DFT results

ordered W₀.₅Mo₀.₅S₂ [No. 187], +3% biaxial strain in the (0001) plane, other dimensions held
functional: PBE0
theoretical VBM–CBM gap: 1.5 eV
experimental value: unstrained W0.5Mo0.5S2 (alloy, P63/mmc): band gap = 1.4 eV (photoluminescence at ambient conditions)

PbGaAg₄Mn₂ [No. 166]
functional: WC
net magnetic moment μ: 1.1 Bohr magnetons per atom

Cd₂PI [No. 156], +3% uniaxial strain along [11-20], other dimensions held
functional: r2SCAN
theoretical VBM–CBM gap: 0.4 eV

ordered Cd₀.₅Hg₀.₅S₀.₅Te₀.₅ [No. 160], at 1 GPa
functional: r2SCAN
remark: without LO-TO splitting
highest Γ-point phonon frequency: 262 cm⁻¹

Li2NiW2O8 [P-1], +2% biaxial strain in the (010) plane
functional: PBE
maximum atom-resolved spin moment: 1.578 μB
E_strained − E_unstrained: 5.098 meV per atom
direction-averaged in-plane stress σ_ip (positive for tension): 4.107 GPa
experimental value: unstrained Li2NiW2O8 (triclinic, P-1): ordered moment = 1.8 μB (for Ni, 1.5 K, neutron powder diffraction)

AlGa₄NP₄ [No. 160]
functional: PET-OMat-S (machine-learned potential)
K_0: 85 GPa

Ti₄CN₃ [No. 12]
functional: GFN1-xTB (tight binding)
lowest optical phonon frequency at Γ (imaginary shown as negative): 146.1 cm⁻¹

InCuS₂ [No. 156], on the lattice of CuInSe2
functional: PBE
mean NN distance: 2.475 angstrom
mean bond length between the S site and its 4 nearest neighbours: 2.578 angstrom